TiW$_4$(100) surface (C2/m), 19.2 Å film / DFT (PBEsol) / vacuum work function: 4.51 eV
ordered Mg$_{0.5}$Zn$_{0.5}$Br$_2$ (C2/m) / PBE+D3(BJ) / average layer-to-layer distance: 6.260 Å
InGaAlP$_3$ (Cm), Vac$_{P}^{0}$ (next to 1 Al, 1 Ga and 2 In), under +1.6% of biaxial strain in the (100) plane (on the ordered crystal's own axes), 36-atom cell / HSE06 hybrid DFT (remark: doubtful) / theoretical largest spacing between adjacent energy levels near the Fermi level: 1.037 eV / net μ$_{spin}$ per cell: 0.500 μ_B / max. atomic spin moment m$_s$: 0.082 μ_B
CoGa$_3$(100) surface (P4$_2$/mnm), 12.5 Å film / DFT-LDA (remark: doubtful: it includes the strain energy of another functional's geometry) / surface energy γ: 1.83 J/m^2
Ti$_6$V$_3$WSi$_6$ (P312) / r2SCAN meta-GGA / volume per atom: 14.5 Å3/atom
γ-nickel / DFT (PBEsol) / electronic DOS in a window of about ±0.4 eV centered on the Fermi energy: 1.530 states/eV per atom / electron spin polarization in an energy window around E$_F$: -64.48 % / max. atomic spin moment m$_s$: 0.616 μ_B; vs expt.: ordered moment 0.62 μB (for Ni, neutron scattering)
Zr$_2$VN$_3$ (P$\bar{3}$m1), C$_{N}$ (next to 3 V and 3 Zr), 1 in 12 / DFT (PBEsol) (remark: doubtful) / substitution energy E$_{sub}$: 1.38 eV
α-germanium monotelluride(11$\bar{2}$0) surface, 6.2 Å film / r2SCAN meta-GGA / theoretical min. direct gap: 0.777 eV
ordered WSe$_{0.5}$Te$_{1.5}$ (Pm) / PBE+D3(BJ) / electronic DOS in a window of about ±0.4 eV centered on the Fermi energy: 0.290 states/eV per atom
Cs$_2$LiVS$_4$(100) surface (Fddd), 7.3 Å film / MACE-MPA-0 (machine-learned potential) / surface energy γ: 0.66 J/m^2
Sr$_2$AlIn$_3$S$_8$ (Pm) / PET-OMat-S+D3(BJ) (machine-learned potential) / transverse wave speed c$_T$ in a polycrystalline solid: 2.334 km s⁻¹ / Debye temperature from elastic constants: 265.0 K
ordered W$_{0.5}$Mo$_{0.5}$O$_3$ (Pm), two-dimensional crystal, 2 layers / rev-vdW-DF2 / hole effective mass (harmonic mean over directions): 1.209 m_0
Hf$_4$TiSnS$_{12}$ (P$\bar{1}$) / HSE06 hybrid DFT / theoretical electronic band gap: 1.15 eV
Li$_2$NbBiO$_6$(11$\bar{2}$0) surface (R$\bar{3}$), 10.4 Å film / r2SCAN meta-GGA / conduction band minimum below the vacuum level: 6.02 eV
PtSn2, (111) film, about 11 Å thick, with Ru for the outermost Sn / DFT (PBEsol) / electronic DOS in a window of about ±0.2 eV centered on the Fermi energy: 0.914 states/eV per atom / electron spin polarization in an energy window around E$_F$: -32.27 % / max. atomic spin moment m$_s$: 0.719 μ_B
γ-Ge$_2$SiN$_4$, Si$_{Ge}^{0}$, 28-atom cell, from the pure elements / r2SCAN meta-GGA (remark: doubtful) / defect formation enthalpy ΔH$_f$: -2.47 eV
D019 Mg$_{0.75}$Cd$_{0.25}$(0001) surface, 7.6 Å film / DFT (PBE) / vacuum work function: 3.88 eV
Pt (Fm-3m), Ru substituting for Pt, 1 in 27 / DFT (PBE) / a-axis lattice constant: 3.962 Å / mean distance between the dopant and its 12 nearest neighbours: 2.777 Å / change in average atomic volume: -0.457 %
rock-salt HfC (Fm-3m), neutral B interstitial, 32-atom cell / DFT (PBE) / electronic DOS in a window of about ±0.4 eV centered on the Fermi energy: 0.186 states/eV per atom
NiAgIn$_3$(11$\bar{2}$0) surface (P3m1), 4.6 Å film / r²SCAN+rVV10 (remark: doubtful) / electronic DOS in a window of about ±0.2 eV centered on the Fermi energy: 0.554 states/eV per atom
MoSTe (P3m1), neutral Mo-on-Te antisite (site 2 of 4), 36-atom cell, from the pure elements / DFT-LDA (remark: doubtful: it includes the strain energy of another functional's geometry) / defect formation enthalpy ΔH$_f$: 4.04 eV
vacancy-ordered double perovskite cesium hexaiodotellurate(111) surface, 20.1 Å film / PET-OMat-S (machine-learned potential) / surface energy γ: 0.02 J/m^2
Ti2CoNiSi8 (Cmmm), neutral Ni interstitial, 24-atom cell / r2SCAN meta-GGA / electronic DOS in a window of about ±0.4 eV centered on the Fermi energy: 0.322 states/eV per atom
GeSb$_2$Te$_4$ (GST-124) (R$\bar{3}$m) / WC (remark: doubtful) / electronic DOS in a window of about ±0.2 eV centered on the Fermi energy: 0.312 states/eV per atom
WSiC$_2$ (R3m), vanadium dopant on a tungsten site, 1 in 7 / DFT (PBE) / electronic DOS in a window of about ±0.4 eV centered on the Fermi energy: 0.405 states/eV per atom
Hf$_2$NbN$_3$ (Immm), Vac$_{N}^{0}$ (site 2 of 2), 30-atom cell, from the pure elements / DFT (PBEsol) / defect formation enthalpy ΔH$_f$: 3.11 eV
orthorhombic magnesium silicon nitride(010) surface, 9.7 Å film / HSE06 hybrid DFT / ionisation energy: 6.36 eV
MoReS$_2$Te$_2$ (Imm2), P$_{S}$ (next to 1 Mo and 2 Re), 12.5% P / r2SCAN meta-GGA / a-axis lattice constant: 7.026 Å / cell length b: 7.328 Å / c: 10.34 Å / mean distance between the dopant and its 3 nearest neighbours: 2.366 Å / change in average atomic volume: 0.011 %
WTiSe$_2$Te$_2$ (P3m1) / rev-vdW-DF2 / electronic DOS in a window of about ±0.4 eV centered on the Fermi energy: 0.456 states/eV per atom
Hf$_2$ZrSnO$_8$ (I$\bar{4}$2m) / DFT (PBE) / average electronic part of the relative permittivity: 5.161 / n$_∞$ (orientational average): 2.272 / Δn (n$_e$ − n$_o$): -0.107
PtGe$_2$ (platinum digermanide) (Pnnm), (010) slab, 6.2 Å film / optB88-vdW / vacuum work function: 4.73 eV
Y$_4$InN$_5$(010) surface (Immm), 7.3 Å film / DFT (PBEsol) / theoretical min. direct gap: 0.872 eV